{"formula": "spinel MnO2", "case": "magnetic moments reversed on every other (001) plane", "experiment": "MnO2 (P42/mnm): volume 9.25 Å³/atom (diffraction)", "xc": "GGA-PBEsol", "volume [Å³/atom]": 10.6}
{"formula": "ordered InP0.25As0.25Sb0.5", "sg": "Ama2, No. 40", "xc": "MACE-MPA-0 (machine-learned potential)", "volume [Å³/atom]": 31.8}
{"formula": "copper indium scandium oxide (Cu2InScO4)", "sg": "C2/m, No. 12", "xc": "AM05+U", "mean electron effective mass [m_e]": 0.45}
{"formula": "Cd2SeTe", "sg": "R3m", "xc": "revPBE+D3(BJ)", "remark": "without LO-TO splitting", "highest zone-center phonon frequency [cm-1]": 182}
{"formula": "BeZnSnGeP4", "sg": "I-4, No. 82", "xc": "r2SCAN meta-GGA", "calculated smallest direct gap [eV]": 1.500}
{"formula": "rhenium molybdenum oxide (ReMoO6)", "sg": "P4/mmm, No. 123", "case": "uniaxial strain ∥ [100]: +1%", "xc": "MACE-MPA-0 (machine-learned potential)", "energy relative to the unstrained cell [meV/atom]": 2.194, "uniaxial stress, positive in tension [GPa]": 4.971}
{"formula": "ZrGeTe", "sg": "P4/nmm, No. 129", "case": "uniaxial strain ∥ [001]: -2.4%", "xc": "DFT-LDA", "lowest optical phonon at the zone centre (negative if imaginary) [cm⁻¹]": 90.79}
{"formula": "2H-SiC", "case": "uniaxial strain ∥ [11-20]: -0.75%", "experiment": "unstrained SiC (3C, F-43m): smallest direct gap 6.0 eV (298 K)", "xc": "rev-vdW-DF2", "calculated smallest direct gap [eV]": 4.098}
{"formula": "ordered W0.2Mo0.8", "sg": "Fmmm, No. 69", "case": "+3.6% shear deformation between [001] and [010]", "xc": "rev-vdW-DF2", "density of states within about 0.2 eV of the Fermi level [states/eV per atom]": 0.606}
{"formula": "gallium bismuth oxide (GaBiO4)", "sg": "P3_121, No. 152", "case": "biaxially strained by +1.5% in the (0001) plane", "xc": "GGA-PBE", "volume [Å³/atom]": 17.3}
{"formula": "HfZrTiN3", "sg": "P-3m1", "case": "P-3m1 order with 0% unlike pairs", "xc": "MACE-MPA-0 (machine-learned potential)", "energy relative to the P3m1 order [meV/atom]": 6.937}
{"formula": "potassium copper vanadium nitride (KCuVN2)", "sg": "P-4m2, No. 115", "xc": "HSE06 hybrid DFT", "largest spin moment on one atom [μB]": 1.091}
{"formula": "vanadium tin sulfide (VSn2S6)", "sg": "P-3m1, No. 164", "case": "uniaxial strain ∥ [0001]: +3%", "xc": "LDA (VWN)", "density of states within about 0.2 eV of the Fermi level [states/eV per atom]": 0.286, "spin polarisation near the Fermi level [%]": 89.61, "largest spin moment on one atom [μB]": 1.050}
{"formula": "Sc2BAlN4", "sg": "P4/mmm, No. 123", "xc": "GGA-PBE", "formation energy [eV/atom]": -0.62}
{"formula": "ScIn2BN4", "sg": "C2/m, No. 12", "xc": "DFT-LDA", "remark": "doubtful: it includes the strain energy of another functional's geometry", "formation energy [eV/atom]": -0.20}
{"formula": "tungsten selenide (WSe2)", "case": "two-dimensional crystal", "xc": "GGA-PBEsol", "ionization energy [eV]": 5.14}
{"formula": "lead tin oxide (PbSnO2)", "case": "two-dimensional crystal, uniaxial strain of -1.5% parallel to the shortest primitive vector", "xc": "DFT-LDA", "remark": "doubtful", "ionization energy [eV]": 5.73}
{"formula": "β-SbO2", "case": "uniaxial strain ∥ [001]: +0.8%", "xc": "GGA-PBEsol", "hole mass (harmonic mean over directions) [m_e]": 1.309, "energy relative to the unstrained cell [meV/atom]": 0.247, "uniaxial stress, positive in tension [GPa]": 1.056}
{"formula": "Pd2Ni2GeSi3", "sg": "Pm", "case": "+1% biaxial strain in the (001) plane", "xc": "GGA-PBEsol", "lattice constant a [Å]": 5.448, "lattice constant b [Å]": 3.439, "lattice constant c [Å]": 5.843, "density [g/cm³]": 7.389, "mean distance to the nearest neighbour [Å]": 2.351, "shortest distance from Ge to its first shell of neighbours [Å]": 2.335}
{"formula": "HfZrO4", "sg": "P21/c", "xc": "GGA-PBEsol", "density [g/cm³]": 7.333, "mean distance to the nearest neighbour [Å]": 2.085, "lattice constant a [Å]": 5.816, "lattice constant b [Å]": 4.841, "lattice constant c [Å]": 5.816, "β of the conventional cell [°]": 112.6}
{"formula": "ordered Cd0.5Zn0.5Se", "sg": "R3m, No. 160", "xc": "PET-MAD-S 1.6 (machine-learned potential)", "lowest optical phonon at the zone centre (negative if imaginary) [cm⁻¹]": 42.70}
{"formula": "SnTeO4", "sg": "Pnma, No. 62", "xc": "GGA-PBEsol", "hole mass (harmonic mean over directions) [m_e]": 1.765}
{"formula": "GeInGaS4", "sg": "I-4m2, No. 119", "xc": "PET-MAD-S 1.6 (machine-learned potential)", "lowest optical phonon at the zone centre (negative if imaginary) [cm⁻¹]": -154.7}
{"formula": "intermetallic TiNb3Li4", "sg": "Im-3m, No. 229", "case": "biaxially strained by -3% in the (111) plane", "xc": "GGA-PBE", "lowest optical phonon at the zone centre (negative if imaginary) [cm⁻¹]": 60.26}
{"formula": "lutetium yttrium aluminum oxide (LuYAl2O6)", "sg": "P4/mmm, No. 123", "case": "at 3 GPa", "xc": "HSE06@PBE", "calculated smallest direct gap [eV]": 5.527}
{"formula": "GeS", "case": "two-dimensional crystal", "xc": "r2SCAN+rVV10", "calculated smallest direct gap [eV]": 1.684}
{"formula": "intermetallic CuCo3", "sg": "Cmmm, No. 65", "case": "at the lattice parameters of IrCo3", "xc": "GGA-PBE", "density of states within about 0.2 eV of the Fermi level [states/eV per atom]": 1.273, "mean Fermi velocity [10⁵ m/s]": 2.443, "spin polarisation near the Fermi level [%]": -73.77, "largest spin moment on one atom [μB]": 1.738}
{"formula": "ordered Ga0.75Al0.25As", "sg": "I-42m, No. 121", "case": "uniaxial strain ∥ [100]: +2%", "xc": "MACE-MPA-0 (machine-learned potential)", "lowest optical phonon at the zone centre (negative if imaginary) [cm⁻¹]": 84.69}
{"formula": "Ca2OCl2", "sg": "Cmmm, No. 65", "xc": "GGA-PBEsol", "volume [Å³/atom]": 20.2}
{"formula": "beta-Ca", "xc": "PBE+D3(BJ)+SOC", "density of states within about 0.2 eV of the Fermi level [states/eV per atom]": 1.595, "mean Fermi velocity [10⁵ m/s]": 3.238}
{"formula": "LaTi2BiO6", "sg": "Cm", "xc": "SevenNet-l3i5 (machine-learned potential)", "remark": "without LO-TO splitting", "highest zone-center phonon frequency [cm-1]": 603}
{"formula": "lanthanum indium oxide (LaInO3)", "sg": "P3m1, No. 156", "xc": "GGA-PBEsol", "formation energy [eV/atom]": -2.46}